According to DFT (PBEsol), rhombohedral Cu₂Cr₃SbSe₈ (R3̄m, #166) (parallel spin alignment) has a net moment of 0.56 μB/atom. According to r²SCAN+D4, orthorhombic CTe₂ (Cmce, #64) (4 GPa) has a volume of 25.6 Å³/atom. According to DFT-LDA, MnAl (Pm-3m) (+1% biaxial strain in the (110) plane, other dimensions held) has a density of states within about 0.2 eV of the Fermi level of 1.222 states/eV per atom, a mean Fermi velocity of 2.281 10⁵ m/s, a spin polarisation near the Fermi level of -73.39 % and a largest spin moment on one atom of 1.904 μB. Experiment gives unstrained MnAl (τ, P4/mmm) an ordered moment of 1.94 μB (for Mn). According to HSE06 hybrid DFT, Ti4CoNiAl5 (Pm) (-3% biaxial strain in the (010) plane) has a volume of 14.7 Å³/atom. According to r2SCAN meta-GGA, hexagonal MgWN₂ (P6₃/mmc, #194) has a volume of 9.7 Å³/atom. According to r²SCAN+D3(BJ), monoclinic C₆H₄BClF₃AsO₂ (C2/c, #15) has a mean electron mass of 3.59 m_e. According to HSE06 hybrid DFT, Cs2InSb (P21/m) (remark: doubtful) has a mean electron mass of 0.61 m_e. At the r2SCAN meta-GGA level, rhombohedral Rb₄PtAs₂ (R3̄m, #166) shows a lattice constant a of 5.874 Å, a lattice constant c of 28.21 Å, a density of 4.059 g/cm³, a mean distance to the nearest neighbour of 3.028 Å, a shortest distance from Pt to its first shell of neighbours of 2.340 Å and a longest distance from Pt to its first shell of neighbours of 2.340 Å. According to ADP (force field), Nb has a bulk modulus of 153 GPa. Experimentally, it has a bulk modulus of 170 GPa (polycrystal, 293 K). According to HSE06 hybrid DFT, hexagonal CsY₂TlTe₄ (P6̄m2, #187) (under biaxial strain of +2.4% in the (0001) plane) has a mean electron mass of 0.54 m_e. According to DD-r²SCANH, ZnSe has a computed smallest direct gap of 2.601 eV. As measured, it has a band gap of 2.58 eV (298 K). According to r2SCAN meta-GGA, orthorhombic Sc₆CrIr₅ (Immm, #71) (1.5 GPa) has a net moment of 0.27 μB/atom. According to r2SCAN meta-GGA, tetragonal FeCo₃Zn₄ (P4/mmm, #123) (under biaxial strain of -3% in the (001) plane) has a computed band gap of 0.00 eV. At the DFT (PBEsol) level, rhombohedral TaIr₃O₈ (R3̄, #148) (remark: without LO-TO splitting) shows a top optical phonon of 706 cm-1. According to GAM, hexagonal Ni₈CuAu₃ (P6̄m2, #187) (6 GPa) (remark: doubtful) has a net moment of 0.35 μB/atom. At the DFT (PBEsol) level, CaZn2O3 (P3m1) (at 3 GPa) shows a computed band gap of 1.20 eV. At the DFT-LDA level, ZrCu3S4 (P-43m) (on the lattice of ZrAg3S4) shows a density of states within about 0.2 eV of the Fermi level of 1.086 states/eV per atom. According to MS-PBEl, hexagonal MoTe₂ (P6₃mc, #186) (remark: doubtful: it includes the strain energy of another functional's geometry) has an energy of formation of -0.11 eV/atom. In the lab, MoTe2 (P21/m) shows a formation enthalpy of -84 kJ/mol (powder, 298.15 K, quoted from O'Hare and Hope). At the MACE-MPA-0 (machine-learned potential) level, rhombohedral SiGe₈C (R3m, #160) shows a lowest optical phonon at the zone centre (negative if imaginary) of 43.03 cm⁻¹. According to TASK, tetragonal YSc₂Pd₃ (P4/mmm, #123) ((001) plane strained biaxially by +1.6%, remaining dimensions unchanged) has a density of states within about 0.2 eV of the Fermi level of 0.564 states/eV per atom. At the rMS-RPBEl level, tetragonal U₂Ir₂Ga (P4/mbm, #127) shows a density of states within about 0.2 eV of the Fermi level of 1.730 states/eV per atom, a spin polarisation near the Fermi level of 25.57 % and a largest spin moment on one atom of 0.253 μB. According to MACE-MPA-0 (machine-learned potential), tetragonal Zr₂VNiGe₂ (P4̄m2, #115) has a bulk modulus of 143 GPa. At the r2SCAN meta-GGA level, cubic PbSrCrSnO₆ (F4̄3m, #216) shows a density of 7.513 g/cm³, a mean distance to the nearest neighbour of 2.108 Å, a lattice constant a of 7.918 Å and a mean distance from the Pb site to its 12 nearest neighbours of 2.800 Å. At the DFT (PBEsol) level, Rb3K2LiSb2 (R-3m) shows a computed smallest direct gap of 0.852 eV.